DFT results

With r2SCAN meta-GGA, we obtain for orthorhombic BaO5Tm2Zn [Pnma, No. 62] a volume of 13 Å³/atom. In experiments on it, the volume is 13.57 Å³/atom (diffraction). With r2SCAN meta-GGA, we obtain for rhombohedral BiFO [R-3m, No. 166] a volume of 15 Å³/atom. Measurements on BiFO (P4/nmm) find a volume of 14.66 Å³/atom (diffraction). With r2SCAN meta-GGA, we obtain for monoclinic GeNTh [P21/m, No. 11] a volume of 20 Å³/atom. With r2SCAN meta-GGA, we obtain for orthorhombic BO2TeY [Cmc21, No. 36] a volume of 21 Å³/atom. Calculations on orthorhombic Co2SnZr2 [Cmmm, No. 65] with r2SCAN meta-GGA yield a volume of 18 Å³/atom. Calculations on AuBi2Sb2 [C2/m] with r2SCAN+rVV10 yield a volume of 28 Å³/atom. With r2SCAN+rVV10, we obtain for tetragonal AtTe2Tl5 [I4/mcm, No. 140] a volume of 35 Å³/atom. With r2SCAN meta-GGA, we obtain for orthorhombic NpOsSi [Pnma, No. 62] a volume of 18 Å³/atom. With r2SCAN meta-GGA, we obtain for orthorhombic Rh2SiZr [Cmcm, No. 63] a volume of 15 Å³/atom. With r2SCAN meta-GGA, we obtain for orthorhombic CaHfO3 [Cmcm, No. 63] a volume of 13 Å³/atom. Calculations on tetragonal GaIrNbNi [I-4m2, No. 119] with r2SCAN meta-GGA yield a volume of 14 Å³/atom. Calculations on tetragonal Ba2GaMg3Sn4 [P-4m2, No. 115] with r2SCAN meta-GGA yield a volume of 29 Å³/atom. With r2SCAN+U, we obtain for orthorhombic FeLiMo3O12Rb2 [Pnma, No. 62] a volume of 16 Å³/atom. Calculations on NaBaAs2 [Pnma] with r2SCAN+rVV10 yield a volume of 28 Å³/atom. Calculations on tetragonal Al2Cu2La [I4/mmm, No. 139] with r2SCAN meta-GGA yield a volume of 19 Å³/atom. With r2SCAN meta-GGA, we obtain for orthorhombic ordered AgIn0.5Al0.5 [Pmm2, No. 25] a volume of 18 Å³/atom. With r2SCAN meta-GGA, we obtain for Pd2PtB [Pmmn] a volume of 13 Å³/atom. Calculations on Rh2Pt3Sn [Fddd] with r2SCAN meta-GGA yield a volume of 15 Å³/atom. With r2SCAN+rVV10, we obtain for orthorhombic GeLaSb [Cmcm, No. 63] a volume of 27 Å³/atom. Calculations on triclinic CaMn2O14P4 [P1, No. 1] with r2SCAN+U yield a volume of 14 Å³/atom. With r2SCAN+rVV10, we obtain for monoclinic K3NpSc2Te6 [C2/m, No. 12] a volume of 34 Å³/atom. Calculations on KLiN2H4S2O6 [P21] with r2SCAN meta-GGA yield a volume of 12 Å³/atom. In experiments on it, the volume is 11.78 Å³/atom (diffraction). Calculations on tetragonal BiCu2F8Li [I422, No. 97] with r2SCAN+U yield a volume of 12 Å³/atom. Calculations on orthorhombic CaLa3Se4 [Cmmm, No. 65] with r2SCAN+rVV10 yield a volume of 28 Å³/atom. Calculations on monoclinic Au3CuPt [C2/c, No. 15] with r2SCAN meta-GGA yield a volume of 16 Å³/atom. With r2SCAN meta-GGA, we obtain for Pd3Pt2 [I4/mmm] a volume of 15 Å³/atom. Calculations on AgHf4Te8 [F-43m] with r2SCAN+rVV10 yield a volume of 31 Å³/atom. With r2SCAN+rVV10, we obtain for rhombohedral I8InK3Tl4 [R-3m, No. 166] a volume of 42 Å³/atom. Calculations on trigonal CsF6KRe [P-31c, No. 163] with r2SCAN meta-GGA yield a volume of 22 Å³/atom. Calculations on Ca3LaSi8 [P-4m2] with r2SCAN meta-GGA yield a volume of 21 Å³/atom. Calculations on monoclinic Co2MnSe4 [C2/m, No. 12] with r2SCAN meta-GGA yield a volume of 18 Å³/atom. With r2SCAN meta-GGA, we obtain for LaScMgIn [F-43m] a volume of 27 Å³/atom.